Simulation summary

* eulytine (Bi4Si3O12): vdW-DF-cx E_form -2.08 eV/atom
* YB4 (yttrium boride) in P4/mbm: rVV10 E_form -0.57 eV/atom; vs measured: formation enthalpy -261.7 kJ/mol (UB4 type, 298 K, reaction calorimetry with Pt)
* Ba3 Cs2 O14 P4 in P212121: revTPSS E_form -2.65 eV/atom
* orthorhombic SiSe2 in Ibam: r2SCAN+D4 E_form -0.50 eV/atom; vs measured: formation enthalpy -180 kJ/mol (298 K, thermochemical tables)
* cuprostibite (Cu2Sb): r2SCANh E_form 0.00 eV/atom; vs measured: formation enthalpy -12 kJ/mol (thermochemical compilation)
* SmAlO3 perovskite: vdW-DF-cx E_form -3.48 eV/atom; vs measured: formation enthalpy -1790 kJ/mol (perovskite, 298 K)
* Ba1 Na1 O9 P3 in P212121: PBE E_form -2.42 eV/atom
* CoSb3 (cobalt antimonide) in Im-3: HSE06+D3 E_form -0.18 eV/atom; vs measured: formation enthalpy -16 kcal/mol (single crystal, 298 K)
* HfAu2 intermetallic in I4/mmm: r2SCAN0 E_form -0.61 eV/atom
* Br9 Rb3 Sb2 in P-3m1: HSE06 E_form -1.23 eV/atom
* δ-TiH2: HSE06 E_form -0.52 eV/atom; vs measured: formation enthalpy -144.4 kJ/mol (powder, experimental value quoted from a compilation)
* cadmoselite (CdSe): AM05 E_form -0.59 eV/atom; vs measured: formation enthalpy -141.9 kJ/mol (α, 298.15 K, from vapour pressure at 813-1013 K, Knudsen effusion)
* Mo1 O7 Te1 Zn2 in P21: PBE+D3 (remark: D3 may have made this false) E_form -1.55 eV/atom
* Sn2Ta2O7 (tin tantalum oxide) in Fd-3m: optB88-vdW E_form -2.47 eV/atom
* cubic BN: r2SCAN0 E_form -1.38 eV/atom; vs measured: formation enthalpy -266.9 kJ/mol (powder, 298.15 K, fluorine bomb calorimetry)
* YGa2 intermetallic in P6/mmm: PET-OMat (a learned potential that was trained on PBE), at its own relaxed structure and not DFT's E_form -0.65 eV/atom; vs measured: formation enthalpy -204.3 kJ/mol (powder, high-temperature direct synthesis calorimetry)
* EuZn2P2 in P-3m1: vdW-DF2 E_form -0.72 eV/atom
* PtHg2 intermetallic in P4/mmm: BEEF-vdW E_form 0.11 eV/atom; vs measured: formation enthalpy -5.5 kcal/mol
* low-temperature GeS2 in Fdd2: PBE+D3 E_form -0.34 eV/atom; vs measured: GeS2 (phase not stated): formation enthalpy -125.4 kJ/mol, or -0.4332 eV/atom (298 K)
* PbCu2O2 (lead copper oxide) in C2/c: r2SCAN+D3 E_form -0.78 eV/atom
* Ta3N5 (tantalum nitride) in Cmcm: PBEsol E_form -1.15 eV/atom; vs measured: formation enthalpy -849.8 kJ/mol (powder, high-temperature oxide melt drop solution calorimetry)
* MnP-type NiSi: rVV10 E_form -0.39 eV/atom; vs measured: formation enthalpy -20.5 kcal/mol (298 K, listed as formation energy)
* Ca3Al2Si3O12 garnet: revTPSS E_form -3.10 eV/atom; vs measured: formation enthalpy -6646.2 kJ/mol (grossular, 298 K)
* β-LiGaO2: r²SCAN E_form -2.22 eV/atom
* alpha-V2O5 in Pmmn: rVV10 E_form -2.44 eV/atom; vs measured: formation enthalpy -1550 kJ/mol
* SmPd2Al3 in P6/mmm: PBEsol E_form -0.86 eV/atom
* Na1 P2 S6 Yb1 in P-1: RPBE E_form -0.75 eV/atom
* K1 S4 Si1 Yb1 in P21: r2SCAN+rVV10 E_form -1.52 eV/atom
* Cs2PdSe8 (cesium palladium selenide) in I41/acd: PBE+D3 E_form -0.47 eV/atom
* CeCoIn5 in P4/mmm: r2SCAN+D4 E_form -0.33 eV/atom
* Cs1 Ge1 I3 in R3m: revPBE+D3 E_form -0.85 eV/atom
* TbB2 (terbium boride) in P6/mmm: optB88-vdW E_form -0.58 eV/atom